Computed values

Ni3Si in #194 was studied in BEEF-vdW, where its density of states within about 0.2 eV of the Fermi level equals 0.609 states/eV per atom.

ReMoS3Te in P3m1 (at 1.5 GPa) was studied in HSE06+D3(BJ), where its volume equals 17.3 Å³/atom.

KClF6 in #148 (+0.75% uniaxial strain along [11-20]) was studied in PBEsol, where its theoretical band gap equals 3.34 eV.

BiIn2LaTe4 in #10 (+2.4% biaxial strain in the (001) plane) was studied in HISS, where its energy relative to the unstrained cell equals 6.618 meV/atom and its mean in-plane stress, positive in tension equals 1.203 GPa.

Within optB86b-vdW, fluorite-type Sn2Pt is found to have a density of states within about 0.2 eV of the Fermi level of 0.362 states/eV per atom and a mean Fermi velocity of 8.827 10⁵ m/s.

Within GFN1-xTB (tight binding), PbSn2Si5 in #111 (-0.75% uniaxial strain along [001]) is found to have a volume of 26.7 Å³/atom.

Within r2SCAN, hafnon (HfSiO4) (+2% biaxial strain in the (100) plane) is found to have a volume of 11.1 Å³/atom. In experiments on unstrained HfSiO4 (I41/amd), the volume is 10.73 Å³/atom (diffraction).

Within PBEsol, PtHfSi in #62 is found to have an energy of formation of -1.18 eV/atom.

Within PBEsol, Cs2SI4Br2 in #139 is found to have a volume of 37.4 Å³/atom.

Within rVV10, CaPS3 in #148 is found to have a mean electron mass of 0.92 m_e.

Within r2SCAN, B2NP in #122 (+1% uniaxial strain along [100]) is found to have an energy relative to the unstrained cell of 1.187 meV/atom and a uniaxial stress, positive in tension of 4.701 GPa.

Within PBEsol, BiVNbTi in #139 is found to have a volume of 17.7 Å³/atom.